BaCaF2Br2 (space group P4mm, No. 99)
functional: r²SCAN
remark: without LO-TO splitting
maximum zone-center phonon frequency (no LO-TO splitting): 292 1/cm

ordered InSe0.75S0.25 (space group Cm, No. 8)
functional: HSE06+D3(BJ)
calculated VBM–CBM gap: 1.27 eV

Sr2CdO3 (space group Immm, No. 71)
functional: GGA-PBEsol
lowest zone-centre optic mode frequency (negative when imaginary): 62.80 1/cm
mean electronic dielectric constant ε_∞: 4.632
long-wavelength refractive index n_∞ averaged over polarisation directions: 2.152

ordered Ga0.6Al0.4N (space group I-4m2, No. 119), 6 GPa
functional: GGA-PBEsol
calculated lowest direct band-gap energy E_dir: 2.649 eV
observed: Ga0.6Al0.4N (alloy, wurtzite, P63mc): band gap 4.22 eV (film, 295 K, optical transmission)

CO2 (space group I-4m2, No. 119)
functional: r2SCAN+D3(BJ)
mean atomic volume: 7.9 Å3/atom
observed: CO2 (Pa-3): volume 14.82 Å³/atom (150 K, diffraction)

MgB2SeS3 (space group Cm, No. 8)
functional: r²SCAN
ρ: 2.874 g/cm³
average nearest-neighbor distance: 2.039 Å
a-axis length: 9.722 Å
cell parameter along the b axis: 5.273 Å
c-axis length: 6.847 Å
conventional unit-cell parameter β: 133.3 deg

Mo2IrZn (space group P4/mmm, No. 123)
functional: HSE06
calculated VBM–CBM gap: 0.00 eV

Cd2HgZnSe4 (space group P-4m2, No. 115)
functional: PBE0@PBE
calculated lowest direct band-gap energy E_dir: 1.748 eV

zircon-type YAsO4
functional: mBEEF
formation enthalpy: -2.71 eV atom⁻¹

LaYMn2Ru2P4 (space group C222, No. 21)
functional: GGA-PBEsol
formation enthalpy: -1.04 eV atom⁻¹

CoV2O6 (space group C2/m)
functional: TPSSh
net spin moment: 0.33 μB/atom
observed: saturation moment per atom 0.5 μB (powder, in a saturating field, 2 K, SQUID-VSM)

Hf2TiCN2 (space group I4/mmm)
functional: SCAN
mean density of states in a window of roughly ±0.2 eV centred on E_F: 0.252 states/eV per atom

BaPdO3 (space group C2/m)
functional: r2SCAN+D3(BJ)
mean electronic dielectric constant ε_∞: 5.365
long-wavelength refractive index n_∞ averaged over polarisation directions: 2.316

Ba2Zn2As2O (space group I4/mmm, No. 139)
functional: HSE06
formation enthalpy: -1.04 eV atom⁻¹

CsCl-type RhGa
functional: SOGGA11
mean density of states in a window of roughly ±0.2 eV centred on E_F: 0.472 states/eV per atom
Fermi velocity averaged over the Fermi surface: 4.353 10⁵ m/s

Zr2NiAs4 (space group P-4m2, No. 115)
functional: GGA-PBEsol
lowest zone-centre optic mode frequency (negative when imaginary): 91.78 1/cm

CuYTe2 (space group I-42d)
functional: LDA
electron effective mass: 0.94 m_0

In4PAsSb2 (space group I-4, No. 82)
functional: r²SCAN
mean atomic volume: 30.9 Å3/atom

Hf4SnC2Se (space group P-6m2, No. 187)
functional: vdW-DF
mean density of states in a window of roughly ±0.2 eV centred on E_F: 0.318 states/eV per atom

3R-MoSe2 (space group R3m, No. 160), +0.5% [1-100] uniaxial strain
functional: rVV10
lowest zone-centre optic mode frequency (negative when imaginary): 157.4 1/cm

Na2NiSnTe4 (space group I-4)
functional: r²SCAN
formation enthalpy: -0.48 eV atom⁻¹

Pb4Mg3Se2Te5 (space group R3m)
functional: HSE06
formation enthalpy: -0.64 eV atom⁻¹

Li2HgSiS2Se2 (space group C2)
functional: PET-OMAD-S+D3(BJ) (machine-learned potential)
mean atomic volume: 20.7 Å3/atom

In3GaAlAs2Sb3 (space group Cm, No. 8)
functional: GGA-PBEsol
polycrystalline shear modulus in the Voigt-Reuss-Hill approximation: 26.28 GPa
E_VRH: 67.29 GPa
highest Gamma-point phonon wavenumber of the calculated cell: 306.2 1/cm
mixing energy relative to Ga4AlAs2Sb3 and In4AlAs2Sb3 in the Cm structure: 1.887 meV atom⁻¹
Hill-averaged Poisson ratio: 0.280
Vickers hardness predicted by an empirical model: 3.969 GPa